MACE-MPA-0 (machine-learned potential) run on Ba2O6SnTi (Pmm2, no. 25), biaxially strained by +1.5% in the (001) plane finished: mean atomic volume = 14.2 A^3/atom
DFT-PBEsol run on cubic AsB, strained +3.38% in shear between [110] and [001] (remark: without LO-TO splitting) finished: highest Γ-point phonon frequency = 707 cm-1 [lab value: unstrained AsB (zinc blende, F-43m): highest zone-centre phonon 698 cm⁻¹ (single crystal, 294 K, Raman spectroscopy)]
DFT-PBEsol run on Pb2CaMoO6 (Fm-3m) finished: mass density = 7.688 g/cm³, ⟨dNN⟩ = 2.138 Å, lattice parameter a = 8.235 Å, ⟨d⟩ from the Pb site to its 12 NNs = 2.916 Å
r2SCAN+SOC run on ordered Ga0.75Al0.25N (P3m1, no. 156) finished: mean atomic volume = 11.1 A^3/atom
rSCAN run on KRbTe3 (Cmc21, no. 36) finished: calculated bandgap energy = 0.79 eV
GFN1-xTB (tight binding) run on ordered Zr0.25Ti1.75N (Cm, no. 8), biaxially strained by -1% in the (001) plane (remark: doubtful: it relaxed to a cell whose proportions differ from the given one's by over 8%) finished: E_strained − E_unstrained = 2.187 meV/atom, average of the two in-plane principal stresses (tension taken as positive) = -3.491 GPa
DFT-PBE run on rhombohedral perovskite AlLaO3 finished: electron effective mass m* = 0.97 m0
DFT-PBEsol run on Ge4HfSnO8 (P2/m) finished: enthalpy of formation = -1.78 eV/atom